DFT results

C49 TiSi₂ (Cmcm, No. 63)
functional: DFT (PBEsol)
volume: 14 Å3/atom
lab value: TiSi2 (Fddd): volume 14.14 Å³/atom (diffraction)

Ba3SrHf2Se8 (Pm)
functional: DFT (r2SCAN)
volume: 33 Å3/atom